First-principles data

ordered Ge0.25Si0.75 (Pmmn, orthorhombic), neutral Si on the Ge site (Si_Ge), 32-site supercell
functional: HSE06
theoretical largest energy gap near the Fermi level: 1.127 eV
theoretical ε(lowest unoccupied) − ε(highest occupied): 1.127 eV

lithium manganese(II) phosphate (Cmcm, orthorhombic)
functional: HSE06
remark: not the ground state
theoretical largest energy gap near the Fermi level: 4.570 eV
theoretical ε(lowest unoccupied) − ε(highest occupied): 4.570 eV
largest local magnetic moment (spin contribution): 4.610 μB
experimental value: LiMnPO4 (olivine, Pnma): ordered moment = 4.29 μB (for Mn)

TiTa3O6 (R-3, rhombohedral), neutral interstitial Ta (Ta_i), 40-site supercell
functional: HSE06
theoretical largest energy gap near the Fermi level: 0.738 eV
theoretical ε(lowest unoccupied) − ε(highest occupied): 0.738 eV
net μ_spin per cell: 1 μB
largest local magnetic moment (spin contribution): 0.671 μB

Ac2MnO2Se2 (P-1, triclinic), neutral vacancy on the O sublattice (V_O), 28-site supercell
functional: r²SCAN
theoretical largest energy gap near the Fermi level: 0.702 eV
theoretical ε(lowest unoccupied) − ε(highest occupied): 0.648 eV

Rb9BaCu2Sb4 (Cm, monoclinic), two dopants in close proximity
functional: HSE06
remark: doubtful: the moment doesn't fit the electron count, so bands are partly filled on this k-mesh
theoretical largest energy gap near the Fermi level: 1.258 eV
theoretical ε(lowest unoccupied) − ε(highest occupied): 0.000 eV
net μ_spin per cell: 1.5 μB
largest local magnetic moment (spin contribution): 0.267 μB

RbLaS2 (R-3m), neutral La vacancy, 28-atom cell
functional: GW (G₀W₀@r²SCAN)
remark: doubtful: a single step from semilocal orbitals may not be sound here
theoretical largest energy gap near the Fermi level: 3.262 eV
theoretical ε(lowest unoccupied) − ε(highest occupied): 0.758 eV
experimental value: RbLaS2 (R-3m): optical gap = 3.84 eV (at room temperature, from photoluminescence excitation spectra, on an Eu-doped single crystal)

layered hexagonal MgMoN2
functional: GW (G₀W₀@PBEsol)
theoretical largest energy gap near the Fermi level: 1.343 eV
theoretical ε(lowest unoccupied) − ε(highest occupied): 1.343 eV

CaMgPO4F (C2/c), neutral Ca vacancy, 32-atom cell
functional: TM
theoretical largest energy gap near the Fermi level: 5.653 eV
theoretical ε(lowest unoccupied) − ε(highest occupied): 0.058 eV